DFT results

crystal; space group; experiment; theory; remark; volume [Å³/atom]
KPb2Cl5; P21/c; volume = 27.44 Å³/atom (diffraction); r²SCAN+D4; it relaxed far from the starting structure; 27.3
LaPt; Cmcm; -; DFT-PBE; -; 25.6